First-principles data

| Formula | Symmetry | Case | measured | Functional | Remark | Computed energy band gap [eV] |
|---|---|---|---|---|---|---|
| PdPtAg2 | F222 | - | - | DFT-LDA | - | 0.00 |
| Sc₃In₂AgSe₈ | R3m | - | - | HSE06 hybrid DFT | - | 0.80 |
| Sc3Ga | Pm-3m | - | - | HSE06 hybrid DFT | - | 0.00 |
| LiAg₂SbS₄ | I4̄ | +1% uniaxial strain along [110], other dimensions held | - | DD-r2SCANH | - | 2.31 |
| LaTeF | P-6m2 | - | - | HSE06 hybrid DFT | - | 1.41 |
| Ba₃Lu₂O₇ | I4/mmm | at 12 GPa | - | HSE06 hybrid DFT | - | 0.00 |
| BeAg₂SiTe₄ | I4̄ | - | - | revPBE0 | - | 2.42 |
| TiTa₂Sb | P4₂/mmc | on the lattice of TiV2Sb | - | HSE06 hybrid DFT | - | 0.00 |
| CsC₂N₂Br | R3̄m | - | - | HSE06 hybrid DFT | - | 6.73 |
| MgHg₂S₃ | Immm | - | - | DFT-LDA | - | 0.00 |
| BaAgGe₃ | I4mm | - | - | HSE06 hybrid DFT | - | 0.00 |
| ZnAl₃ | P6̄m2 | - | - | HSE06 hybrid DFT | - | 0.00 |
| MnGa₄ | Im3̄m | +2% biaxial strain in the (001) plane, other dimensions held | unstrained MnGa4 (Im-3m): band gap = 0 eV (a metal, no gap) | HISS | - | 0.00 |
| SrCaTi₂SnO₈ | Cm | - | - | evGW0@r2SCAN | - | 5.74 |
| NaAgCdSiTe₄ | I4̄ | - | - | HSE06 hybrid DFT | - | 1.96 |
| In₅Ga₂P₇ | I4̄m2 | on the lattice of In5Ga2As7 | - | PBEsol+D3(BJ) | doubtful: the gap is so narrow that the bands may be crossed or inverted | 0.14 |